1. orthorhombic H (Cmce): DFT (LDA) V/N 7.1 A^3/atom
2. rock-salt SrTe (Fm-3m), uniaxial [001] strain of -2.4%: DFT (LDA) V/N 34.1 A^3/atom
3. cubic LiNiAl2 (Fm-3m), at 2 gigapascals: DFT (LDA) V/N 11.8 A^3/atom
4. L12 Cu3Ag (Pm-3m), (001)-plane biaxial strain: -1%: AM05 V/N 12.6 A^3/atom
5. Cu3Al (Pmmn), +1% biaxial strain in the (010) plane: EAM (force field) V/N 12.6 A^3/atom
6. monoclinic Zn2GaSc3O8 (Cm): DFT (LDA) V/N 11.4 A^3/atom
7. monoclinic Sn2FeWO6 (C2/m): PBE+U V/N 13.5 A^3/atom
8. Mn4GaAlB4 (Cmmm), -1% biaxial strain in the (010) plane: DFT-PBEsol V/N 8.9 A^3/atom
9. monoclinic HfZr3TiN5 (Cm), uniaxial [001] strain of +2.4%: DFT-PBEsol V/N 11.4 A^3/atom
10. B20 RuGe (P2_13): BLYP V/N 15.9 A^3/atom
11. orthorhombic HfTiS4 (Pmmn), at 5 gigapascals: DFT-PBE V/N 18.5 A^3/atom
12. Li2SrSiO4 (P3121), at 5 GPa: rigid-ion Morse (force field) V/N 11.1 A^3/atom
13. cubic Mn3Pt (Pm-3m): r²SCAN+rVV10 (remark: not the ground state; doubtful) V/N 15.0 A^3/atom
14. trigonal WNbS2Se2 (P3m1): optB88-vdW V/N 20.5 A^3/atom
15. monoclinic LiYFeF6 (Cc): PBE+U V/N 13.0 A^3/atom
16. Ni3Fe (R-3m): EAM (force field) V/N 10.7 A^3/atom; vs experimental value: Ni3Fe (Pm-3m): volume 11.14 Å³/atom (diffraction)
17. rhombohedral Sb2Se2Te (R3m): optB88-vdW V/N 30.4 A^3/atom; vs experimental value: volume 28.79 Å³/atom (diffraction)
18. hcp In: rev-vdW-DF2 V/N 27.5 A^3/atom; vs experimental value: In (I4/mmm): volume 26.02 Å³/atom (diffraction)
19. monoclinic ZrTiO4 (C2/m): MACE-MPA-0 (machine-learned potential) V/N 13.6 A^3/atom
20. tetragonal PbSnSSe (P4/mmm): DFT-PBEsol V/N 26.0 A^3/atom
21. rhombohedral CoCuSi4 (R-3m), at 4 gigapascals: PET-OMAD-S (machine-learned potential) V/N 13.0 A^3/atom
22. D019 V3Sn: DFT (LDA) V/N 14.7 A^3/atom; vs experimental value: volume 15.99 Å³/atom (diffraction)
23. wurtzite LiF, (0001)-plane biaxial strain: +1%: PET-OMAD-S (machine-learned potential) V/N 10.0 A^3/atom; vs experimental value: unstrained LiF (Fm-3m): volume 8.17 Å³/atom (diffraction)
24. ScPb2NbO6 (Amm2), +1% biaxial strain in the (100) plane: PET-OMAD-S (machine-learned potential) V/N 13.9 A^3/atom
25. orthorhombic AlB3N4 (Pmm2): GFN1-xTB (tight binding) (remark: doubtful: it relaxed to a cell whose proportions differ from the given one's by over 8%) V/N 11.5 A^3/atom
26. orthorhombic SnGe (Imm2): DFT (LDA) V/N 28.4 A^3/atom
27. tetragonal CaRuO2Se (P4/mmm), at 15 gigapascals: DFT (LDA) V/N 13.9 A^3/atom
28. SrCaZrTiO6 (P4/n), +2.4% uniaxial strain along [110]: DFT-PBE V/N 13.0 A^3/atom
29. trigonal ScCuS2 (P3m1): DFT-PBE V/N 18.4 A^3/atom; vs experimental value: volume 18.40 Å³/atom (diffraction)
30. trigonal Hf3W3Zr2C4 (P3m1): SevenNet-l3i5 (machine-learned potential) V/N 15.5 A^3/atom
31. rhombohedral CoNiSi4 (R-3m): DFT-PBEsol V/N 12.7 A^3/atom
32. ZrMoN2 (C2/m), -1.6% biaxial strain in the (001) plane: DFT-PBEsol V/N 10.8 A^3/atom